We ran DFT-r2SCAN on LaScAl2O6 (I-42m) and found that its calculated bandgap is 3.53 eV.

When Ruddlesden-Popper Sr2TiO4 (I4/mmm) (+0.75% biaxial strain in the (100) plane) is calculated with B3LYP, the calculated lowest direct bandgap is 3.959 eV.

We ran PBE0@PBE on In2AlAs3 (I-4m2) and found that its calculated lowest direct bandgap is 1.593 eV.

We ran DFT-PBEsol on MnFePt6 (Fm-3m) and found that its calculated bandgap is 0.00 eV.

We ran MACE-MPA-0 (machine-learned potential) on ordered Ge0.1Si0.9 (R3m) and found that its modulus of rigidity (Hill average) is 47.95 GPa, its modulus of elasticity (Hill average) is 121.0 GPa, its second-order elastic constant C11 is 159.8 GPa, its second-order elastic constant C12 is 53.11 GPa, its second-order elastic constant C13 is 40.86 GPa and its second-order elastic constant C33 is 170.6 GPa.

When InCu7O4 (P2/m) is calculated with TPSS (remark: doubtful: it includes the strain energy of another functional's geometry), the formation enthalpy is -0.33 eV atom⁻¹.

When AuNiPdSn (P3m1) (biaxially strained by -3% in the (11-20) plane) is calculated with PET-OMat-S (machine-learned potential), the ΔE vs. the undeformed cell is 11.50 meV/atom and the ⟨σ∥⟩ (tension positive) is -3.596 GPa.

We ran PET-OMAD-S+D3(BJ) (machine-learned potential) on ordered W0.25Mo0.75S2 (Cm) (uniaxial strain ∥ [010]: +2%) and found that its V/N is 16.4 Å^3/atom.

We ran DFT-PBE on EuGeN2 (P3m1) and found that its density is 6.488 g/cm³, its mean nearest-neighbour (NN) spacing is 2.015 Å, its length of lattice vector a is 3.553 Å, its unit-cell parameter c is 5.912 Å and its mean distance d_avg of the 4 nearest atoms from the Ge site is 2.051 Å.

We ran SCAN on BaCaSn2O6 (P4mm) and found that its electron effective mass is 0.19 m_e.

In the lab, FePt (P4/mmm) shows a volume of 13.70 Å³/atom (diffraction). When FePt (Pm-3m) is calculated with DFT-PBEsol (remark: not the ground state), the V/N is 13.6 Å^3/atom.

When ordered Hf0.5Zr0.5 (P-6m2) is calculated with DFT-PBEsol, the minimum optical phonon frequency ω_min at the Γ point (imaginary modes negative) is 79.73 cm^-1.

We ran PET-MAD-S 1.6 (machine-learned potential) on ordered Sn0.25Ge0.375Si0.375 (Cm) (+2.4% strain along the [100] axis, no transverse cell relaxation) and found that its ΔE vs. the undeformed cell is 5.324 meV/atom and its tension-positive uniaxial stress is 2.825 GPa.

When TiMoN2 (P-3m1) is calculated with SevenNet-l3i5 (machine-learned potential), the bulk modulus K is 268 GPa.

When Ta3W2C5 (I4/mmm) (+1.6% biaxial strain in (001), no Poisson relaxation) is calculated with DFT-r2SCAN, the density of states within about 0.2 eV of the Fermi energy is 0.372 states/eV per atom.

When Ba2HfZrO6 (Fm-3m) (under 3 GPa) is calculated with HSE06@PBE, the calculated bandgap is 5.22 eV.

We ran PET-OMat-S (machine-learned potential) on Mo3IrO8 (R-3) (biaxially strained by -0.8% in the (0001) plane) and found that its V/N is 10.6 Å^3/atom.

When orthorhombic silicon(IV) selenide is calculated with r²SCAN+D3(BJ), the calculated lowest direct bandgap is 2.301 eV.

When ordered Ga0.5Al0.5 (R-3m) is calculated with DFT-PBE, the V/N is 17.6 Å^3/atom.

We ran PBE+D3(BJ) on TiSn3S4Se4 (P3m1) (uniaxial strain ∥ [0001]: -2%) and found that its ΔE vs. the undeformed cell is 1.310 meV/atom and its tension-positive uniaxial stress is -0.735 GPa.

Experiment gives ZnSe (zincblende, F-43m) a highest zone-centre phonon of 207 cm⁻¹ (Raman scattering). We ran DFT-PBE on wurtzite ZnSe (P63mc) (remark: without LO-TO splitting) and found that its maximum zone-center phonon frequency (no LO-TO splitting) is 201 cm^-1.

When SnSiC2 (P3m1) is calculated with WC, the electron effective mass is 0.33 m_e.

We ran DFT (LDA) on rock-salt TmAs (Fm-3m) (remark: doubtful) and found that its density of states within about 0.2 eV of the Fermi energy is 2.365 states/eV per atom.

Experimentally, GaInO3 (P63/mmc) has a volume of 11.42 Å³/atom (diffraction). When GaInO3 (R3m) is calculated with SevenNet-0 (machine-learned potential), the V/N is 12.7 Å^3/atom.